ZnAlAsO (Pca21) by MACE-MPA-0+D3(BJ) (machine-learned potential) => atomic volume 16.3 Å^3/atom
Zn$_2$BeSeTe$_2$ (Imm2) by r2SCAN+D3(BJ)+SOC => calculated band gap E$_g$ 1.86 eV
VFePtPd (I-4m2) by PET-OMat-S (machine-learned potential) (remark: without LO-TO splitting) => highest optical phonon frequency at Γ 198 cm-1
monoclinic wolframite-type WCuO$_4$ by PBEsol (remark: not the ground state) => largest single-site spin moment (m$_{max}$) 0.617 μB; vs experiment: WCuO4 (triclinic cuproscheelite, P-1): ordered moment = 0.67 μB (for Cu)